DFT results

NaCl-type BaSe; PET-OMat-S+D3(BJ) (machine-learned potential); bulk modulus: 38 GPa [observed: bulk modulus = 36 GPa (rock-salt)]
Ba2LaAg3O7 in Pmmm, orthorhombic; PBEsol; density of states within about 0.4 eV of the Fermi level: 0.209 states/eV per atom
B1 PbS; LDA (remark: without LO-TO splitting); highest zone-center phonon: 80 cm-1 [observed: highest zone-centre phonon = 65.04 cm⁻¹ (300 K, zone-centre TO phonon)]
CoPt2NiSi4 in Pm, monoclinic, at 3 GPa; r²SCAN; longest distance from Ni to its first shell of neighbours: 2.836 Å; change in volume: -1.453 %
LuOs3B2 in P6/mmm, hexagonal; PBE; volume: 13.3 Å³/atom [observed: volume = 13.16 Å³/atom (diffraction)]
Bi3Te2Se in P3m1, -2.4% biaxial strain in the (0001) plane, other dimensions held; PBE+D3(BJ) (remark: doubtful: the gap is so narrow that the bands may be inverted); hole mass (harmonic mean over directions): 0.131 m_e
BeCd3S2Se2 in P3m1, trigonal, (11-20) in-plane biaxial strain of -0.5%; PBE; electron effective mass: 0.14 m_e
ZrGeO4 in Cmmm; LDA; formation energy: -2.86 eV/atom
orthorhombic Bi2Se3 in Pnma, orthorhombic; PBE+D3(BJ); lattice constant a: 11.66 Å; lattice constant b: 4.120 Å; lattice constant c: 11.43 Å; density: 7.921 g/cm³; mean distance to the nearest neighbour: 2.812 Å [observed: a = 11.83, b = 4.09, c = 11.62 Å (diffraction, on the paper's own axes); Bi2Se3 (tetradymite, R-3m): density = 7.51 g/cm³]
Cs2LiInCl6 in P4/mmm, tetragonal; MACE-MPA-0 (machine-learned potential) (remark: doubtful: it relaxed to a cell whose proportions differ from the given one's by over 8%); volume: 32.1 Å³/atom [observed: Cs2LiInCl6 (R-3m): volume = 28.02 Å³/atom (diffraction)]
ordered W0.5Mo0.5Al5 in P312, trigonal, at 8 GPa; PBEsol; density of states within about 0.4 eV of the Fermi level: 0.179 states/eV per atom
HfZrNO in R3m, rhombohedral; MACE-MPA-0 (machine-learned potential); lowest optical phonon at the zone centre (negative if imaginary): 106.7 cm⁻¹